Simulation summary

tetragonal BiOBr in P4/nmm by PBE+D3(BJ) → ρ_calc 8.058 g/cm3, average nearest-neighbor distance 2.620 Å, cell parameter a 3.936 Å, unit-cell edge length c 8.109 Å, mean Br-site bond distance (CN = 17) 3.599 Å [measured: density 8.08 g/cm³ (288 K), a = 3.928, c = 8.116 Å (tetragonal)]
TaSi4C5 in No. 160 by DFT (PBE) → ρ_calc 5.210 g/cm3, average nearest-neighbor distance 1.922 Å, cell parameter a 3.139 Å, unit-cell edge length c 39.59 Å, mean Ta-site bond distance (CN = 4) 2.078 Å
ordered ZnTe0.5S0.5 in No. 115 by DFT (PBE) → ρ_calc 4.897 g/cm3, average nearest-neighbor distance 2.473 Å, cell parameter a 4.122 Å, unit-cell edge length c 5.797 Å, mean Zn-site bond distance (CN = 4) 2.524 Å
cubic tungsten carbide, -1.5% isotropic strain within the (110) plane by DFT (PBEsol) → ρ_calc 16.13 g/cm3, average nearest-neighbor distance 2.140 Å, shortest W–neighbor distance in the first coordination shell 2.140 Å, first-shell W bond distance (max.) 2.171 Å, (110) out-of-plane strain 1.345 % [measured: unstrained WC (hexagonal, P-6m2): density 15.55 g/cm³ (ceramic)]
NaScSTe in No. 160, R3m ordering, 50% unlike pairs by DFT (PBE) → ρ_calc 3.893 g/cm3, average nearest-neighbor distance 2.774 Å, cell parameter a 8.157 Å, unit-cell edge length c 20.22 Å
ZrSi2N4 in No. 11 by DFT (PBEsol) → ρ_calc 3.899 g/cm3, average nearest-neighbor distance 1.783 Å, cell parameter a 7.913 Å, b-axis lattice constant 3.052 Å, unit-cell edge length c 7.929 Å, angle β between the conventional lattice vectors a and c 115.2 deg
MgHg5S6 in No. 8 by DFT (PBE) → ρ_calc 6.433 g/cm3, average nearest-neighbor distance 2.553 Å, cell parameter a 15.52 Å, b-axis lattice constant 4.212 Å, unit-cell edge length c 9.987 Å, angle β between the conventional lattice vectors a and c 105.4 deg
GeZnO2 in P3m1 by DFT (PBEsol) → ρ_calc 4.946 g/cm3, average nearest-neighbor distance 1.985 Å, cell parameter a 3.221 Å, unit-cell edge length c 19.06 Å, mean Ge-site bond distance (CN = 4) 2.285 Å
Pb2RuSnO6 in P4/mmm by DFT (PBE) → ρ_calc 9.069 g/cm3, average nearest-neighbor distance 2.179 Å, cell parameter a 4.025 Å, unit-cell edge length c 8.254 Å, mean Ru-site bond distance (CN = 6) 2.015 Å
ordered Sc0.5In0.25Ga0.25N in No. 47 by DFT (PBE) → ρ_calc 5.939 g/cm3, average nearest-neighbor distance 2.210 Å
Pt3Pb2TeS in No. 160, +1.5% isotropic strain within the (0001) plane by DFT (PBE) → ρ_calc 11.35 g/cm3, average nearest-neighbor distance 2.554 Å, (0001) out-of-plane strain -1.335 %
Zr4Co7Ge6 in Im-3m, -1.5% uniaxial strain along [001] by DFT (PBE) → ρ_calc 8.281 g/cm3, average nearest-neighbor distance 2.508 Å, shortest Ge–neighbor distance in the first coordination shell 2.413 Å, first-shell Ge bond distance (max.) 2.866 Å, average Poisson strain 0.435 %
LaGa2Al2 in I4/mmm by DFT (PBE) → ρ_calc 5.355 g/cm3, average nearest-neighbor distance 2.736 Å, cell parameter a 4.267 Å, unit-cell edge length c 11.32 Å, mean La-site bond distance (CN = 16) 3.411 Å [measured: a = 4.276, c = 11.16 Å (BaAl4 type, approximate composition, end of homogeneity range)]
gallium nitride (GaN) in No. 187 by PBE+D3(BJ) → ρ_calc 6.885 g/cm3, average nearest-neighbor distance 2.166 Å, cell parameter a 2.955 Å, unit-cell edge length c 2.670 Å, shortest Ga nearest-neighbor distance 2.166 Å [measured: GaN (zincblende, wurtzite): density 6.1 g/cm³ (300 K)]
Sr2ZrSnO6 in No. 123 by DFT (PBE) → ρ_calc 5.629 g/cm3, average nearest-neighbor distance 2.229 Å, cell parameter a 4.152 Å, unit-cell edge length c 8.235 Å, mean Sn-site bond distance (CN = 6) 2.063 Å
ScIn3N4 in Pm-3m, -1.5% biaxial strain in the (001) plane by DFT (PBEsol) → ρ_calc 7.662 g/cm3, average nearest-neighbor distance 2.272 Å, shortest N–neighbor distance in the first coordination shell 2.272 Å, first-shell N bond distance (max.) 2.338 Å, (001) out-of-plane strain 1.349 %
IrMnO4 in No. 65 by DFT (PBEsol) (remark: not the ground state) → ρ_calc 8.709 g/cm3, average nearest-neighbor distance 1.900 Å, cell parameter a 6.260 Å, b-axis lattice constant 6.281 Å, unit-cell edge length c 3.018 Å, mean Ir-site bond distance (CN = 6) 1.963 Å
YAlBN3 in P3m1 by DFT (PBE) → ρ_calc 4.079 g/cm3, average nearest-neighbor distance 1.817 Å, cell parameter a 3.190 Å, unit-cell edge length c 15.58 Å, mean Y-site bond distance (CN = 4) 2.163 Å
TaVN in No. 129 by DFT (PBEsol) → ρ_calc 11.97 g/cm3, average nearest-neighbor distance 2.102 Å, cell parameter a 3.047 Å, unit-cell edge length c 7.348 Å, first-shell ⟨d⟩ at the V site 2.067 Å
rocksalt lithium chloride in No. 225, +3% isotropic strain within the (110) plane by DFT (PBEsol) → ρ_calc 2.078 g/cm3, average nearest-neighbor distance 2.550 Å, shortest Cl–neighbor distance in the first coordination shell 2.550 Å, first-shell Cl bond distance (max.) 2.606 Å, (110) out-of-plane strain -1.479 % [measured: unstrained LiCl (rock-salt, Fm-3m): density 2.07 g/cm³]
diamond cubic tin by DFT (PBE) → ρ_calc 5.398 g/cm3, average nearest-neighbor distance 2.873 Å, cell parameter a 6.635 Å, mean Sn-site bond distance (CN = 4) 2.873 Å [measured: density 5.765 g/cm³ (gray tin), a = 6.489 Å (α (gray tin, diamond cubic), 298 K)]
rutile-type zirconia by DFT (PBEsol) → ρ_calc 5.366 g/cm3, average nearest-neighbor distance 2.097 Å, cell parameter a 4.852 Å, unit-cell edge length c 3.240 Å, mean Zr-site bond distance (CN = 6) 2.098 Å [measured: ZrO2 (phase not stated): density 5.82 g/cm³ (300 K)]
AsGa2Al5N8 in No. 111 by DFT (PBE) → ρ_calc 4.149 g/cm3, average nearest-neighbor distance 1.934 Å, cell parameter a 4.515 Å, unit-cell edge length c 9.059 Å, mean As-site bond distance (CN = 4) 2.145 Å
magnesium oxide (MgO) by rVV10 → ρ_calc 3.482 g/cm3, average nearest-neighbor distance 2.126 Å, cell parameter a 4.252 Å, mean Mg-site bond distance (CN = 3) 2.126 Å [measured: density 3.56 g/cm³ (periclase, listed as specific gravity), a = 4.214 Å (rocksalt, single crystal, XRD 002 reflection)]
tetragonal lanthanum oxyfluoride in No. 129 by DFT (PBEsol) → ρ_calc 6.137 g/cm3, average nearest-neighbor distance 2.449 Å, cell parameter a 4.037 Å, unit-cell edge length c 5.773 Å, shortest La nearest-neighbor distance 2.373 Å [measured: a = 4.091, c = 5.852 Å (γ, PbFCl type); LaOF (CaF2 type, Fm-3m): density 6 g/cm³ (X-ray density from lattice constants, X-ray diffraction)]
Sn2HfNbO6 in No. 225 by DFT (PBEsol) → ρ_calc 7.505 g/cm3, average nearest-neighbor distance 2.178 Å, cell parameter a 8.119 Å, mean Nb-site bond distance (CN = 6) 1.997 Å
HfMo in No. 187 by DFT (PBEsol) → ρ_calc 12.36 g/cm3, average nearest-neighbor distance 2.777 Å, cell parameter a 3.208 Å, unit-cell edge length c 4.138 Å, mean Mo-site bond distance (CN = 12) 2.992 Å
magnesium manganite (MgMn2O4) in No. 227 by DFT-LDA → ρ_calc 4.976 g/cm3, average nearest-neighbor distance 1.920 Å, cell parameter a 8.088 Å, mean O-site bond distance (CN = 4) 1.928 Å
PbSrTi2O6 in No. 225, -2% uniaxial deformation along [001] by r2SCAN meta-GGA → ρ_calc 6.733 g/cm3, average nearest-neighbor distance 2.111 Å, shortest Sr–neighbor distance in the first coordination shell 2.757 Å, first-shell Sr bond distance (max.) 2.792 Å, average Poisson strain 0.544 %
Li2BiH5 in No. 87 by DFT-LDA (remark: doubtful: the cell's symmetry or starting geometry may have kept it from a lower structure) → ρ_calc 3.531 g/cm3, cell parameter a 6.846 Å, unit-cell edge length c 4.573 Å
Nb6CN2 in No. 163 by DFT (PBEsol) → ρ_calc 8.274 g/cm3, average nearest-neighbor distance 2.152 Å, cell parameter a 5.300 Å, unit-cell edge length c 9.857 Å
AlN in P-6m2 by rVV10 → ρ_calc 2.645 g/cm3, average nearest-neighbor distance 1.817 Å, cell parameter a 3.147 Å, unit-cell edge length c 6.002 Å, mean Al-site bond distance (CN = 3) 1.817 Å [measured: AlN (point group 6mm, P63mc): density 3.26 g/cm³]